We ran MACE-MPA-0 (machine-learned potential) on BaCaPdO₄ (P2/m) and found that its atomic volume is 17.0 Å³ per atom.
When TaIrSi (F-43m) (-0.75% biaxial strain in the (001) plane) is calculated with r²SCAN, the atomic volume is 17.2 Å³ per atom. In experiments on unstrained TaIrSi (Pnma), the volume is 14.64 Å³/atom (diffraction).
When Cd2Zn2S3Se (Amm2) is calculated with GGA-PBEsol, the atomic volume is 22.6 Å³ per atom.
We ran PBEsol+D3(BJ) on MgHg4S4Se (R3m) (+0.8% biaxial strain in the (0001) plane) and found that its atomic volume is 25.2 Å³ per atom.
When rock salt MgSe (Fm3̄m) is calculated with PET-OMat-S (machine-learned potential), the atomic volume is 20.9 Å³ per atom.
We ran r2SCAN+D3(BJ) on WSSe (P3̄m1) (-1.6% biaxial strain in the (0001) plane) and found that its atomic volume is 18.7 Å³ per atom.
We ran GGA-PBEsol on TiMoRu₃Co₃ (P4mm) and found that its atomic volume is 12.5 Å³ per atom.
We ran GGA-PBEsol on Zn₄S₃Te (R3m) (-3% uniaxial strain along [0001]) and found that its atomic volume is 20.9 Å³ per atom.
We ran r²SCAN on MgSc₂Hf (Cmmm) and found that its atomic volume is 23.4 Å³ per atom.
When AgAl₅ (P1) is calculated with GGA-PBEsol, the atomic volume is 16.4 Å³ per atom.
When Al2PAs (P-4m2) is calculated with MS0, the atomic volume is 21.8 Å³ per atom.
When Mg3Co2Ga (P4/mmm) is calculated with HSE06 (remark: doubtful: it relaxed to a cell whose proportions differ from the given one's by over 8%), the atomic volume is 17.3 Å³ per atom.
We ran optB88-vdW on ScW (P4/nmm) and found that its atomic volume is 19.6 Å³ per atom.
When Ga₂AlN₃ (P3m1) (at 5 GPa) is calculated with MS-PBEl, the atomic volume is 10.9 Å³ per atom.
We ran HSE06 on YSc5WO12 (P1) and found that its atomic volume is 11.7 Å³ per atom.
When Ba₂ZrTaO₆ (P4/mmm) is calculated with r2SCAN+D3(BJ), the atomic volume is 14.2 Å³ per atom.
When InGa₄As₄Sb (Cm) is calculated with r²SCAN, the atomic volume is 25.0 Å³ per atom.
When CuPt-type Ga₂AsSb is calculated with GGA-PBEsol, the atomic volume is 25.7 Å³ per atom.
We ran GGA-PBEsol on AuMgBi (F4̄3m) (at 3 GPa) and found that its atomic volume is 23.3 Å³ per atom.
We ran r²SCAN on Cs2Pb2Br3Cl3 (Cm) and found that its atomic volume is 36.5 Å³ per atom.
We ran MACE-MPA-0 (machine-learned potential) on Au₃Cu (Cmmm) and found that its atomic volume is 16.8 Å³ per atom. In the lab, Au3Cu (Pm-3m) shows a volume of 15.58 Å³/atom (diffraction).
When Sr2TeI2 (P-3m1) (+2% biaxial strain in the (0001) plane) is calculated with r2SCAN+D3(BJ), the atomic volume is 43.0 Å³ per atom.
We ran HSE06 on Zn₅Hg₂S₆Se (Imm2) and found that its atomic volume is 22.0 Å³ per atom.
We ran r²SCAN on NaGaSe2 (I-42d) and found that its atomic volume is 26.4 Å³ per atom.
When Ru4Al3Si (Pmmm) is calculated with LAK, the atomic volume is 13.3 Å³ per atom.
When Mg2GeSiN4 (I-4) is calculated with GGA-PBEsol, the atomic volume is 11.2 Å³ per atom.
We ran TM on HfTe (P6̄m2) and found that its atomic volume is 22.6 Å³ per atom.
When Ba2AuSb (Fm-3m) (+3% biaxial strain in the (001) plane) is calculated with PET-OMat-S+D3(BJ) (machine-learned potential), the atomic volume is 35.9 Å³ per atom.
We ran optB86b-vdW on ScNi₄Ga (Cmmm) and found that its atomic volume is 13.1 Å³ per atom.
When Cr₃WSi₈ (C222) is calculated with r²SCAN, the atomic volume is 12.1 Å³ per atom.
We ran rVV10 on Sn₃S₅Se (P31m) (-1.5% biaxial strain in the (0001) plane) and found that its atomic volume is 23.8 Å³ per atom.
When LaCuAl2Ga (I4mm) (+1.5% biaxial strain in the (001) plane) is calculated with r²SCAN, the atomic volume is 19.6 Å³ per atom.